Computed values

GGA-PBEsol run on Ba2SrTi3O9 (space group No. 65), uniaxial strain ε = -1.2% along [100] finished: calculated bandgap = 1.76 eV
HSE run on cassiterite (SnO2) finished: calculated bandgap = 2.73 eV [measured: band gap 3.7 eV (rutile, 0 K)]
WC run on AgAuSb (space group No. 129), in the MnAuSb lattice finished: calculated bandgap = 0.00 eV
GGA-PBE run on ZrAlC2 (space group No. 123) finished: calculated bandgap = 0.00 eV
GGA-PBE run on VCrCl6, free-standing 2D crystal, isotropic in-plane strain of +0.75% finished: calculated bandgap = 0.00 eV
GW (G0W0 from PBE) run on SrTiO3 (space group P4mm) finished: calculated bandgap = 3.37 eV [measured: SrTiO3 (Pm-3m): band gap 3.2 eV (298 K)]
PBE0 run on wurtzite AlSb (space group No. 186) finished: calculated bandgap = 2.26 eV [measured: AlSb (zincblende, F-43m): band gap 1.62 eV]
DFT-LDA run on TaN (space group No. 216), in the HfN lattice finished: calculated bandgap = 0.00 eV [measured: unstrained TaN (ε, hexagonal, P-62m): band gap 0 eV (a metal, no gap)]
HSEsol run on MgSiN2 (space group No. 160), in the MgGeN2 lattice finished: calculated bandgap = 2.21 eV [measured: unstrained MgSiN2 (Pna21): band gap 5.6 eV (X-ray emission and absorption)]
HSE run on rock-salt SnTe (space group Fm-3m), at 6 GPa (remark: doubtful: the step to a band edge, which was taken from another method's bands, may not hold here) finished: calculated bandgap = 0.00 eV [measured: SnTe (rock salt, Fm-3m) at ambient pressure: band gap 0.18 eV]
PBE0@PBE run on CdS (space group P63mc), at 3 GPa finished: calculated bandgap = 2.75 eV [measured: CdS (phase not stated) at ambient pressure: band gap 2.5 eV (macroscopic crystal)]
GW (G0W0 from PBE) run on BN (space group No. 42) finished: calculated bandgap = 4.96 eV [measured: BN (hexagonal, P63/mmc): band gap 6.0 eV (direct)]
HSE06@PBE run on cubic perovskite BiAlO3, at a pressure of 2 GPa finished: calculated bandgap = 3.05 eV
HSE06@PBE run on Sr2GaTaN4 (space group P4mm) finished: calculated bandgap = 2.11 eV
GFN1-xTB (tight binding) run on Ge3C (space group No. 156), [1-100]–[0001] shear strain: +4.5% finished: calculated bandgap = 0.00 eV
GGA-PBE run on InGaMgO4 (space group No. 160) finished: calculated bandgap = 1.78 eV
GGA-PBE run on MnFe3 (space group No. 221), (001) biaxial strain, ε = +1% (remark: doubtful) finished: calculated bandgap = 0.00 eV
PBEsol0 run on ScGe2SbTe5 (space group P3m1), -0.5% biaxial strain in the (0001) plane finished: calculated bandgap = 1.27 eV
HSE run on BiFeO3 (space group No. 160) finished: calculated bandgap = 3.56 eV
GW (G0W0 from PBE) run on SnSi5 (space group No. 156), (0001) biaxial strain, ε = +1% finished: calculated bandgap = 0.63 eV
GGA-PBE run on ordered Mg1.5Zn1.5As2 (space group No. 111) finished: calculated bandgap = 0.00 eV
DFT-LDA run on Y2AlSi2 (space group No. 71), (001) biaxial strain, ε = +1.5% finished: calculated bandgap = 0.00 eV
GGA-PBEsol run on ZrSe2, free-standing 2D crystal finished: calculated bandgap = 0.33 eV
PBE0@PBE run on Zn2HfGeO6 (space group No. 146), in the Zn2HfSnO6 lattice finished: calculated bandgap = 5.25 eV
r²SCAN0 run on Tl2CsScF6 (space group I4/m) finished: calculated bandgap = 6.33 eV
r²SCAN run on Bi3SbTe6 (space group No. 160), (0001) biaxial strain, ε = -0.5% finished: calculated bandgap = 0.60 eV
PW91 run on Rh3Pb2Se2 (space group No. 166) finished: calculated bandgap = 0.00 eV
GGA-PBEsol run on ordered NaTa0.5Nb0.5O3 (space group No. 225), uniaxial strain ∥ [110]: +2%, transverse dimensions constant finished: calculated bandgap = 1.82 eV
GGA-PBE run on ordered ReSe1.5S0.5, free-standing 2D crystal finished: calculated bandgap = 0.00 eV
GGA-PBEsol run on Ag2In2Sb (space group No. 8) finished: calculated bandgap = 0.00 eV
HSEsol run on Mg4ZnO5 (space group I4/m) finished: calculated bandgap = 4.84 eV
PBE0@PBE run on InTe, free-standing 2D crystal, isotropic in-plane strain of +2% finished: calculated bandgap = 2.18 eV